Task: estimate the r2SCAN result for Rb2Li2SeS (P4mm) (1 + 1 superlattice).
Answer: crystal density 3.279 g/cm³, average nearest-neighbor distance ⟨dNN⟩ 2.850 angstrom, a 4.504 angstrom, lattice parameter c 7.386 angstrom, mean bond length at the Se site for 4-fold coordination 2.637 angstrom and mean bond length at the S site for 4-fold coordination 2.578 angstrom

Task: estimate the PBEsol result for MnP-type PtSi.
Answer: crystal density 12.44 g/cm³, average nearest-neighbor distance ⟨dNN⟩ 2.422 angstrom, a 5.573 angstrom, b 3.608 angstrom, lattice parameter c 5.925 angstrom and mean bond length at the Pt site for 10-fold coordination 2.665 angstrom
Experiment gives it a density of 12.394 g/cm³ (MnP type, X-ray density) and a = 5.93 Å (oP8, on the paper's own axes).

Q: What does PBE give for Ga₂AsP (P4̄m2) (m/n superlattice, m = 3, n = 3)?
A: The crystal density is 4.579 g/cm³, the average nearest-neighbor distance ⟨dNN⟩ is 2.430 angstrom, the a is 3.978 angstrom, the lattice parameter c is 16.87 angstrom, the mean bond length at the P site for 4-fold coordination is 2.405 angstrom and the mean bond length at the As site for 4-fold coordination is 2.467 angstrom.

Q: What does PBE give for YCu2SiGe (I4mm)?
A: The crystal density is 6.390 g/cm³, the average nearest-neighbor distance ⟨dNN⟩ is 2.524 angstrom, the a is 4.022 angstrom, the lattice parameter c is 10.18 angstrom and the mean bond length at the Y site for 16-fold coordination is 3.166 angstrom.

Q: What does PBE give for NiPdCoFe (R3m)?
A: The crystal density is 9.324 g/cm³, the average nearest-neighbor distance ⟨dNN⟩ is 2.520 angstrom, the a is 2.619 angstrom, the lattice parameter c is 25.18 angstrom and the mean bond length at the Pd site for 12-fold coordination is 2.647 angstrom.

Task: estimate the PBE result for MgCd3Se4 (P-43m).
Answer: crystal density 4.841 g/cm³, average nearest-neighbor distance ⟨dNN⟩ 2.632 angstrom, a 6.148 angstrom and mean bond length at the Se site for 4-fold coordination 2.663 angstrom

Task: estimate the PBEsol result for WZrN₂ (P6̄m2) (m/n superlattice, m = 4, n = 4).
Answer: crystal density 11.45 g/cm³, average nearest-neighbor distance ⟨dNN⟩ 2.220 angstrom, a 2.965 angstrom, lattice parameter c 23.08 angstrom, mean bond length at the W site for 6-fold coordination 2.202 angstrom and mean bond length at the Zr site for 6-fold coordination 2.277 angstrom

Q: What does rev-vdW-DF2 give for MoWSeSTe₂ (P3m1) (m/n superlattice, m = 1, n = 1)?
A: The crystal density is 8.127 g/cm³, the average nearest-neighbor distance ⟨dNN⟩ is 2.572 angstrom, the a is 3.381 angstrom, the lattice parameter c is 13.33 angstrom, the mean bond length at the Se site for 3-fold coordination is 2.544 angstrom and the mean bond length at the S site for 3-fold coordination is 2.447 angstrom.

Task: estimate the PBEsol result for Al₂SbAs (P4̄m2) (m/n superlattice, m = 2, n = 2).
Answer: crystal density 4.004 g/cm³, average nearest-neighbor distance ⟨dNN⟩ 2.549 angstrom, a 4.197 angstrom, lattice parameter c 11.80 angstrom, mean bond length at the Sb site for 4-fold coordination 2.636 angstrom and mean bond length at the As site for 4-fold coordination 2.499 angstrom

Task: estimate the r2SCAN result for BiInCuPd (P3m1).
Answer: crystal density 9.967 g/cm³, average nearest-neighbor distance ⟨dNN⟩ 2.692 angstrom, a 4.196 angstrom, lattice parameter c 5.395 angstrom and mean bond length at the In site for 6-fold coordination 2.756 angstrom

Task: estimate the PBEsol result for AlGaAs2 (P3m1) (2 + 2 superlattice).
Answer: crystal density 4.452 g/cm³, average nearest-neighbor distance ⟨dNN⟩ 2.460 angstrom, a 4.012 angstrom, lattice parameter c 13.20 angstrom, mean bond length at the Ga site for 4-fold coordination 2.465 angstrom and mean bond length at the Al site for 4-fold coordination 2.461 angstrom

Task: estimate the PBE result for TiZrN₂ (P4/mmm) (m/n superlattice, m = 1, n = 1).
Answer: crystal density 6.302 g/cm³, average nearest-neighbor distance ⟨dNN⟩ 2.217 angstrom, a 3.151 angstrom, lattice parameter c 4.434 angstrom, mean bond length at the Zr site for 6-fold coordination 2.225 angstrom and mean bond length at the Ti site for 6-fold coordination 2.225 angstrom

Task: estimate the LDA result for WGe₂ (I4/mmm).
Answer: crystal density 12.47 g/cm³, average nearest-neighbor distance ⟨dNN⟩ 2.655 angstrom, a 3.283 angstrom, lattice parameter c 8.133 angstrom and mean bond length at the Ge site for 10-fold coordination 2.697 angstrom
When it is measured, the density is 12.1 g/cm³ (MoSi2 type, X-ray density, Ge-rich limit of homogeneity range, X-ray powder diffraction) and a = 3.337, c = 8.276 Å (MoSi2 type, W-rich limit of homogeneity range, quenched from 77 kbar synthesis, X-ray powder diffraction).

Task: estimate the PBE result for Ni₂CoFeMn (Pm) (m/n superlattice, m = 1, n = 1).
Answer: crystal density 8.240 g/cm³, average nearest-neighbor distance ⟨dNN⟩ 2.472 angstrom, a 6.245 angstrom, b 2.589 angstrom, lattice parameter c 7.384 angstrom and cell angle beta (conventional cell) 104.2 deg

Task: estimate the PBE result for Co2Ir2NiCu3 (P1) (2 + 2 superlattice).
Answer: crystal density 12.58 g/cm³, average nearest-neighbor distance ⟨dNN⟩ 2.507 angstrom, a 4.504 angstrom, b 5.209 angstrom, lattice parameter c 8.590 angstrom and mean bond length at the Co site for 12-fold coordination 2.571 angstrom

Task: estimate the r2SCAN result for TiZrSiGe (Pm).
Answer: crystal density 5.923 g/cm³, average nearest-neighbor distance ⟨dNN⟩ 2.583 angstrom, a 5.218 angstrom, b 3.763 angstrom, lattice parameter c 6.847 angstrom and cell angle beta (conventional cell) 90.23 deg

Task: estimate the PBEsol result for TiVCrN3 (P-3m1).
Answer: crystal density 6.068 g/cm³, average nearest-neighbor distance ⟨dNN⟩ 2.050 angstrom, a 2.939 angstrom, lattice parameter c 14.11 angstrom and mean bond length at the V site for 6-fold coordination 2.061 angstrom

Task: estimate the r2SCAN result for Ga₂Sr (I4₁/amd).
Answer: crystal density 5.006 g/cm³, average nearest-neighbor distance ⟨dNN⟩ 2.824 angstrom, a 4.435 angstrom, lattice parameter c 15.31 angstrom and mean bond length at the Ga site for 3-fold coordination 2.557 angstrom

Task: estimate the PBEsol result for ZnHgCdS₃ (P3m1).
Answer: crystal density 5.689 g/cm³, average nearest-neighbor distance ⟨dNN⟩ 2.426 angstrom, a 4.009 angstrom, lattice parameter c 9.950 angstrom and mean bond length at the S site for 4-fold coordination 2.470 angstrom

Q: What does PBE give for HfZrNb2N4 (Pmc21) (2 + 2 superlattice)?
A: The crystal density is 9.413 g/cm³, the average nearest-neighbor distance ⟨dNN⟩ is 2.228 angstrom, the a is 5.562 angstrom, the b is 6.120 angstrom, the lattice parameter c is 5.302 angstrom and the mean bond length at the Zr site for 6-fold coordination is 2.289 angstrom.

Task: estimate the PBE result for HfWN2 (P-6m2).
Answer: crystal density 14.79 g/cm³, average nearest-neighbor distance ⟨dNN⟩ 2.195 angstrom, a 2.965 angstrom, lattice parameter c 5.755 angstrom and mean bond length at the W site for 6-fold coordination 2.152 angstrom

Q: What does r2SCAN give for PtPdSr (P4̄m2) (m/n superlattice, m = 2, n = 2)?
A: The crystal density is 10.71 g/cm³, the average nearest-neighbor distance ⟨dNN⟩ is 2.924 angstrom, the a is 5.547 angstrom, the lattice parameter c is 7.846 angstrom, the mean bond length at the Pt site for 6-fold coordination is 2.773 angstrom and the mean bond length at the Pd site for 6-fold coordination is 2.775 angstrom.

Task: estimate the PBEsol result for GaAgSeS (I2₁2₁2₁) (m/n superlattice, m = 1, n = 1).
Answer: crystal density 5.271 g/cm³, average nearest-neighbor distance ⟨dNN⟩ 2.390 angstrom, a 5.693 angstrom, b 5.878 angstrom, lattice parameter c 10.87 angstrom and mean bond length at the S site for 4-fold coordination 2.408 angstrom

Task: estimate the PBEsol result for ZnGeAsP (P4̄) (m/n superlattice, m = 2, n = 2).
Answer: crystal density 4.827 g/cm³, average nearest-neighbor distance ⟨dNN⟩ 2.375 angstrom, a 5.536 angstrom, lattice parameter c 10.95 angstrom, mean bond length at the P site for 4-fold coordination 2.354 angstrom and mean bond length at the As site for 4-fold coordination 2.425 angstrom

Q: What does PBEsol give for hcp Ir (P6₃/mmc)?
A: The crystal density is 22.56 g/cm³, the average nearest-neighbor distance ⟨dNN⟩ is 2.708 angstrom, the a is 2.722 angstrom, the lattice parameter c is 4.410 angstrom and the mean bond length at the Ir site for 12-fold coordination is 2.715 angstrom.
Experimentally, Ir (Fm-3m) has a density of 22.4 g/cm³ (from specific gravity).

Task: estimate the PBE result for BiLiO₃ (R3̄c).
Answer: crystal density 7.067 g/cm³, average nearest-neighbor distance ⟨dNN⟩ 1.967 angstrom, a 5.452 angstrom, lattice parameter c 14.45 angstrom and mean bond length at the Bi site for 6-fold coordination 2.138 angstrom

Q: What does PBE give for Co₂Mg₂N (P4/mmm) (remark: not the ground state)?
A: The crystal density is 4.551 g/cm³, the average nearest-neighbor distance ⟨dNN⟩ is 2.125 angstrom, the a is 4.337 angstrom, the lattice parameter c is 3.500 angstrom and the mean bond length at the Mg site for 2-fold coordination is 2.169 angstrom.

Q: What does PBEsol give for Li2SrTa2O7 (I4/mmm)?
A: The crystal density is 6.750 g/cm³, the average nearest-neighbor distance ⟨dNN⟩ is 2.033 angstrom, the a is 3.947 angstrom, the lattice parameter c is 18.17 angstrom and the mean bond length at the Ta site for 6-fold coordination is 1.984 angstrom.
As measured, Li2SrTa2O7 (I4/mmm) has a = 3.95, c = 18.2 Å (diffraction).

Task: estimate the PBEsol result for Cd2Zn2TeSe2S (R3m) (1 + 1 superlattice).
Answer: crystal density 5.410 g/cm³, average nearest-neighbor distance ⟨dNN⟩ 2.489 angstrom, a 4.174 angstrom, lattice parameter c 41.08 angstrom, mean bond length at the Te site for 4-fold coordination 2.638 angstrom and mean bond length at the S site for 4-fold coordination 2.491 angstrom

Task: estimate the PBEsol result for ScBiO₃ (R3c).
Answer: crystal density 7.419 g/cm³, average nearest-neighbor distance ⟨dNN⟩ 2.106 angstrom, a 5.718 angstrom, lattice parameter c 14.32 angstrom and mean bond length at the Sc site for 6-fold coordination 2.117 angstrom

Q: What does r2SCAN+D3(BJ) give for HfZrS2SeTe (Cm) (1 + 1 superlattice)?
A: The crystal density is 5.869 g/cm³, the average nearest-neighbor distance ⟨dNN⟩ is 2.624 angstrom, the a is 26.10 angstrom, the b is 3.717 angstrom, the lattice parameter c is 6.482 angstrom and the cell angle beta (conventional cell) is 103.4 deg.

Q: What does PBEsol give for Hg₄TeSSe₂ (P3m1) (m/n superlattice, m = 1, n = 1)?
A: The crystal density is 7.886 g/cm³, the average nearest-neighbor distance ⟨dNN⟩ is 2.640 angstrom, the a is 4.364 angstrom, the lattice parameter c is 14.30 angstrom, the mean bond length at the S site for 4-fold coordination is 2.601 angstrom and the mean bond length at the Te site for 4-fold coordination is 2.778 angstrom.